DFT results

| Crystal | Space group | Case | Theory | Remark | Result | measured |
|---|---|---|---|---|---|---|
| Ti₇V₂Sn₂C₆N₂ | P-3m1, no. 164 | - | r²SCAN | the magnetic order is undecided | maximum on-site magnetic moment 0.27 Bohr magnetons; magnetic polarization J 0.08 T; magnitude of the spin polarization at the Fermi level 33 %; energetic preference for ferromagnetism over the lowest-lying alternative ordering 0.7 meV per magnetic atom | - |
| TiNiZn₂ | Fm-3m, no. 225 | (100) surface plane, NSP calculation | r²SCAN | - | surface formation energy 1.56 J/m² | - |
| CuBi2Sb2 | R-3m | - | r2SCAN+D4 | - | bulk elastic modulus 35 GPa | - |
| NaLi₂Ga₂O₃(BO₃) | Cmc2₁, no. 36 | - | r2SCAN+rVV10 | - | bulk elastic modulus 96 GPa | - |
| CuSe | P63mc | compare: structure | PBEsol | - | volume calculated with the PBEsol functional 19.59 Å³ per atom; E_form at the PBEsol level -0.091 eV per atom | CuSe (P63/mmc): volume = 19.31 Å³/atom (diffraction), formation enthalpy = -0.1736 eV/atom (powder, 298.15 K, EMF) |
| AlF₃ | P-1, no. 2 | - | r²SCAN | - | calculated energy band gap 7.50 eV | AlF3 (R-3c): band gap = 11.0 eV (approximate value) |
| Ta₄Re₃Pd | P4/mmm, no. 123 | (112) surface plane | r²SCAN | - | WF 4.69 eV | - |
| ZrTaN3 | Pnma | interstitial H | r2SCAN, against HSE06's band edges | - | formation energy of H_i⁺ at the VBM 0.32 eV | - |
| Dy₂O₂S | P-3m1, no. 164 | - | r²SCAN | 4f moments left out | magnetic moment 0.00 μB per atom | - |
| AgSb₂O₆ | Imma, no. 74 | - | HSE06 | - | calculated energy band gap 0.51 eV | - |
| Sr₂Pd₂In | C2/c, no. 15 | (100) surface plane | r2SCAN+rVV10 | - | WF 2.81 eV | - |
| Zr2BeB3 | R-3 | (3-2-12) surface | r²SCAN | - | surface formation energy 2.96 J/m² | - |
| Y₅Ge₄Se₁₄ | C2/m, no. 12 | - | r2SCAN+rVV10 | - | bulk elastic modulus 27 GPa | - |
| Na2Ni2N | P4/mmm | - | r²SCAN | - | modulus of rigidity 37 GPa; modulus of elasticity 99 GPa | - |
| RbAgIn2O4 | P-6m2 | - | r²SCAN | - | ΔE for the lowest-energy site swap of two unlike atoms 1.40 eV | - |
| Sc₂Zr₃Ir₃Cu₂Sn₂Sb₃ | R3m, no. 160 | - | r2SCANh | - | formation energy from the elements -0.96 eV per atom | - |
| CsTa₉W₄GaBi₄ | Pmmm, no. 47 | - | r²SCAN | - | modulus of rigidity 33 GPa; modulus of elasticity 86 GPa | - |
| MnPt₄ | P2/m, no. 10 | - | r²SCAN | - | bulk elastic modulus 233 GPa | - |
| Ca7Ta16TeO48 | Cm | - | r2SCANh | - | calculated electronic band gap Eg with SOC included 1.66 eV; density ρ 7.25 g/cm3; formation energy ΔEcp relative to the most competing phases 96 meV atom⁻¹ | - |
| In₃GaP₄ | I-42m, no. 121 | - | the study of doping limits (r2SCAN, against HSE06's band edges) | - | EF − EV at the p-type doping limit -0.38 eV; n-type doping limit below the CBM -0.63 eV | - |
| La₂Ag₂Sn₃ | Cmcm, no. 63 | - | r²SCAN | - | density ρ 7.64 g/cm3; formation energy ΔEcp relative to the most competing phases 9 meV atom⁻¹; cohesive energy 3.99 eV per atom; total DOS at the Fermi energy 0.26 per eV per atom | - |
| NiB | Pnma, no. 62 | - | r²SCAN | - | magnetic moment 0.00 μB per atom | - |
| Sr₄Zn₂Ta₂O₁₁ | Cm, no. 8 | - | r²SCAN | - | cell volume per atom 13.5 Å³ per atom | - |
| Sm₆Ge₂RuS₁₄ | P3, no. 143 | - | the free ion's multiplets | - | free-ion μ_eff of the f ion at room temperature 1.6 Bohr magnetons | - |